{"compound": "Y3Ni4Ge4", "space_group": "Immm", "method": "HISS", "V/N [A^3/atom]": 16.5}
{"compound": "SiSe2", "space_group": "Ibam", "system": "+1.5% uniaxial strain along [100]", "observed": "unstrained SiSe2 (Ibam): volume = 28.28 Å³/atom (diffraction)", "method": "r²SCAN+D3(BJ)", "remark": "doubtful: it relaxed to a cell whose proportions differ from the given one's by over 8%", "V/N [A^3/atom]": 28.1}
{"compound": "Pb3CdSeTe3", "space_group": "Cm, no. 8", "system": "pressurized to 6 GPa", "method": "GFN1-xTB (tight binding)", "V/N [A^3/atom]": 26.7}
{"compound": "Cu7Cd", "space_group": "Fm-3m", "method": "r2SCAN", "V/N [A^3/atom]": 12.6}
{"compound": "palladium diselenide (PdSe2)", "space_group": "Pa-3, no. 205", "system": "pressurized to 10 GPa", "observed": "PdSe2 (Pbca) at ambient pressure: volume = 21.20 Å³/atom (diffraction)", "method": "r2SCAN", "V/N [A^3/atom]": 18.5}
{"compound": "Al2PN", "space_group": "Amm2, no. 38", "method": "r²SCAN+rVV10", "V/N [A^3/atom]": 15.3}
{"compound": "NbGeAs", "space_group": "P4/nmm, no. 129", "method": "vdW-DF3-opt1", "V/N [A^3/atom]": 16.9}
{"compound": "GaAl4BAs6", "space_group": "P3m1, no. 156", "method": "r2SCAN", "V/N [A^3/atom]": 21.4}
{"compound": "Hf2RuGe", "space_group": "P21/m", "method": "r2SCAN", "V/N [A^3/atom]": 18.4}
{"compound": "NaTi2Cl6", "space_group": "P-31m, no. 162", "method": "PBEsol", "remark": "doubtful: it relaxed to a cell whose proportions differ from the given one's by over 8%", "V/N [A^3/atom]": 22.9}
{"compound": "C4H5N3O5", "space_group": "P-1, no. 2", "observed": "volume = 9.84 Å³/atom (170 K, diffraction)", "method": "r²SCAN+D3(BJ)", "V/N [A^3/atom]": 9.4}
{"compound": "Al4NP2Sb", "space_group": "P3m1, no. 156", "method": "PBEsol", "V/N [A^3/atom]": 19.6}
{"compound": "SO3", "space_group": "P6322", "observed": "SO3 (Pna21): volume = 14.34 Å³/atom (diffraction)", "method": "PBEsol", "V/N [A^3/atom]": 7.5}
{"compound": "Sc2FeIn", "space_group": "P4/mmm, no. 123", "method": "r2SCAN", "V/N [A^3/atom]": 18.6}
{"compound": "BaSi4O9", "space_group": "C2, no. 5", "method": "MACE-MPA-0 (machine-learned potential)", "V/N [A^3/atom]": 11.8}
{"compound": "NbSi4C5", "space_group": "R3m, no. 160", "method": "PBEsol", "V/N [A^3/atom]": 11.1}
{"compound": "TiSn4C5", "space_group": "P3m1, no. 156", "method": "PBEsol", "V/N [A^3/atom]": 15.3}
{"compound": "Mg2V2O7", "space_group": "P-1", "observed": "volume = 12.13 Å³/atom (diffraction)", "method": "r2SCAN", "V/N [A^3/atom]": 12.1}
{"compound": "SbAlO3", "space_group": "R3m, no. 160", "method": "HSE06", "V/N [A^3/atom]": 11.4}
{"compound": "sodium bismuth sulfide (NaBiS2)", "space_group": "R3m, no. 160", "system": "R3m ordering, 55% unlike pairs", "method": "HSE06", "V/N [A^3/atom]": 24.8}
{"compound": "Ru3Ir2Ni2", "space_group": "R-3m, no. 166", "method": "PBEsol", "V/N [A^3/atom]": 12.9}
{"compound": "PtPdSe3S", "space_group": "C2/m, no. 12", "system": "P-1 ordering, 46% unlike pairs", "method": "rev-vdW-DF2", "remark": "doubtful: it relaxed to a cell whose proportions differ from the given one's by over 8%", "V/N [A^3/atom]": 19.6}
{"compound": "Si5Ge3Sn2", "space_group": "Cm, no. 8", "system": "uniaxially strained by -1.5% along [001]", "method": "GFN1-xTB (tight binding)", "V/N [A^3/atom]": 24.0}
{"compound": "Ir2AgCuAl2", "space_group": "P4mm", "method": "PBEsol", "V/N [A^3/atom]": 13.9}
{"compound": "MgAu4In2", "space_group": "I4/mmm, no. 139", "method": "N12", "V/N [A^3/atom]": 19.9}
{"compound": "manganese aluminum (MnAl)", "space_group": "P4/mmm, no. 123", "system": "uniaxially strained by +3% along [110]", "method": "OFR2", "remark": "doubtful: the cell isn't fully relaxed", "V/N [A^3/atom]": 13.1}
{"compound": "Ti6PdPt", "space_group": "Pm-3", "method": "EAM (force field)", "V/N [A^3/atom]": 17.4}
{"compound": "diplatinum silicide (Pt2Si)", "space_group": "I4/mmm, no. 139", "observed": "volume = 15.49 Å³/atom (diffraction)", "method": "PBEsol", "V/N [A^3/atom]": 15.3}
{"compound": "Au2SnSb2", "space_group": "R-3m, no. 166", "method": "MACE-MPA-0 (machine-learned potential)", "V/N [A^3/atom]": 24.9}
{"compound": "Si4AsN3O2", "space_group": "P1, no. 1", "system": "P1 ordering, 54% unlike pairs", "method": "PBEsol", "V/N [A^3/atom]": 13.5}
{"compound": "W2MoSe3STe2", "space_group": "P1, no. 1", "system": "P1 ordering, 38% unlike pairs", "method": "rev-vdW-DF2", "V/N [A^3/atom]": 21.9}
{"compound": "C6H8O4", "space_group": "P-1, no. 2", "observed": "volume = 9.30 Å³/atom (150 K, diffraction)", "method": "r²SCAN+D3(BJ)", "V/N [A^3/atom]": 8.7}